* lithium iodide in P63/mmc, hexagonal: RPBE+D3 minimum optical phonon frequency ω_min at the Γ point (imaginary modes negative) 53.59 cm^-1, one-third of the trace of the high-frequency dielectric tensor 4.081, long-wavelength index of refraction (isotropic average) 2.020, refractive index difference n_e − n_o -0.005; vs measured: LiI (Fm-3m): electronic permittivity = 3.8, refractive index = 1.955 (at 589 nm, 298 K)
* rock-salt hafnium monocarbide in Fm-3m, cubic, -1% (001) biaxial strain: SevenNet-0 (machine-learned potential) energy relative to the unstrained structure 4.933 meV atom⁻¹, mean in-plane stress (negative in compression) -6.450 GPa
* lithium bismuthide in P63/mmc, hexagonal: PBEsol+D3(BJ) minimum optical phonon frequency ω_min at the Γ point (imaginary modes negative) 39.60 cm^-1
* TaCe3O6Cl3 in P63/m, hexagonal: PBEsol lattice constant a 9.162 angstrom, lattice constant c 5.337 angstrom, density 6.880 g/cc, nearest-neighbor distance averaged over all atoms 2.287 angstrom, shortest bond length from Ce to its first coordination sphere 2.321 angstrom, d_max from Ce to its first coordination shell 2.572 angstrom; vs measured: a = 9.317, c = 5.356 Å (diffraction)
* W2SeTe3 in P3m1, trigonal, +1.2% [11-20] uniaxial strain: LDA energy relative to the unstrained structure 1.566 meV atom⁻¹, uniaxial stress σ (positive in tension) 1.820 GPa
* Sb4Ga3P5As2 in R3m: PBEsol DOS within ~0.4 eV of E_F 0.269 states/eV per atom
* Sn3GeO4 in Cm, monoclinic: PBE (remark: doubtful: it includes the strain energy of another functional's geometry) formation energy from the elements -1.15 eV atom⁻¹
* TiZrBa2O6 in P4/mmm, tetragonal: HSE06 calculated smallest valence-to-conduction band gap at the same k-point 3.735 eV
* Ga2TeSe in P-6m2, -2.4% biaxial strain in the (0001) plane: LDA (remark: without LO-TO splitting) maximum zone-center phonon frequency (no LO-TO splitting) 309 cm^-1
* Ni in Fm-3m: optB88-vdW magnetic moment per atom 0.59 μB per atom; vs measured: saturation moment per atom = 0.6 μB (fcc)
* calcite-type indium orthoborate: GW (G₀W₀@PBE) calculated band-gap energy 4.49 eV; vs measured: band gap = 5.3 eV (calcite type, powder)
* CdZnO2 in P3m1, +1.5% biaxial strain in the (10-10) plane: WC (remark: doubtful: it includes the strain energy of another functional's geometry) energy relative to the unstrained structure 4.007 meV atom⁻¹
* delafossite copper(I) aluminate in R-3m, rhombohedral: PBE+D3(BJ) volume 10.0 Å³/atom; vs measured: volume = 10.04 Å³/atom (diffraction)
* FeCu5Se6 in P3m1, trigonal: PBE magnetic moment per atom 0.13 μB per atom
* Si6GeC5 in P31m, trigonal, +1.5% [11-20] uniaxial strain: LAK hole effective mass (harmonic mean over directions) 0.527 m₀
* cubic barium tin oxide, -2.4% (110) biaxial strain: PBE minimum optical phonon frequency ω_min at the Γ point (imaginary modes negative) 116.0 cm^-1
* Au4Ru in R-3m, rhombohedral, +1.5% (0001) biaxial strain: PBE (remark: doubtful) energy relative to the unstrained structure 4.981 meV atom⁻¹
* tetragonal zinc difluoride, +2.4% (001) biaxial strain: PET-OMAD-S (machine-learned potential) (remark: without LO-TO splitting) maximum zone-center phonon frequency (no LO-TO splitting) 478 cm^-1; vs measured: unstrained ZnF2 (rutile, P42/mnm): highest zone-centre phonon = 522 cm⁻¹ (single crystal, B2g, Raman)
* GaSc2N3 in P-3m1, trigonal, -1.2% (0001) biaxial strain: r2SCAN lattice constant a 3.098 angstrom, lattice constant c 7.578 angstrom, density 5.316 g/cc, nearest-neighbor distance averaged over all atoms 2.178 angstrom, shortest bond length from Sc to its first coordination sphere 2.204 angstrom, d_max from Sc to its first coordination shell 2.221 angstrom
* Mg4GeSiO8 in P3m1: PBEsol volume 10.7 Å³/atom
* AlBN2 in Pmc21, orthorhombic, +3% [100] uniaxial strain: LDA (remark: doubtful) m_e* 0.69 m₀
* V3YSrO7 in Cmm2, orthorhombic: r2SCAN magnetic moment per atom 0.00 μB per atom
* Pt3MgCaO8 in R3m, rhombohedral: MACE-MPA-0 (machine-learned potential) Voigt–Reuss–Hill shear modulus 38.94 GPa, VRH-averaged elastic modulus E 105.3 GPa, elastic modulus C11 220.4 GPa, elastic modulus C12 109.8 GPa, elastic modulus C13 68.94 GPa, elastic modulus C33 159.4 GPa
* CsCl-type rubidium iodide: GW (G₀W₀@LDA) calculated smallest valence-to-conduction band gap at the same k-point 5.464 eV; vs measured: RbI (rocksalt, Fm-3m): band gap = 6.1 eV